Computed values

## NiLaAs (space group P63/mmc)
DFT (r2SCAN) results
cell volume per atom: 20.5 Å^3/atom

## Zr6C5O (space group C2/m)
DFT (r2SCAN) results
cell volume per atom: 12.9 Å^3/atom

## Al3NiEr3Ge2 (space group P-62m)
DFT (r2SCAN) results
cell volume per atom: 18.6 Å^3/atom
observed: volume 18.65 Å³/atom (295 K, diffraction)

## LiHf2Al3 (space group R-3m)
DFT (r2SCAN) results
cell volume per atom: 17.1 Å^3/atom

## Rb2SiSb2 (space group Ibam)
DFT (r2SCAN) results
cell volume per atom: 39.5 Å^3/atom

## W8Cu3Bi4AgO32 (space group P-1)
hybrid DFT (HSE06) results
cell volume per atom: 13.6 Å^3/atom

## HgBi16Sr7O48 (space group P-31m)
hybrid DFT (HSE06) results
cell volume per atom: 15.8 Å^3/atom

## SnGeTe3 (space group P21/c)
DFT (r2SCAN) results
cell volume per atom: 35.1 Å^3/atom

## Zr6MgO12 (space group R-3)
r2SCAN+rVV10 results
cell volume per atom: 11.7 Å^3/atom

## delafossite RhCuO2
r2SCAN+U results
cell volume per atom: 11.7 Å^3/atom
observed: volume 11.71 Å³/atom (diffraction)

## ScSe2 (space group C2/m)
DFT (r2SCAN) results
cell volume per atom: 24.4 Å^3/atom

## PrSi (space group Pnma)
DFT (r2SCAN) results
cell volume per atom: 24.8 Å^3/atom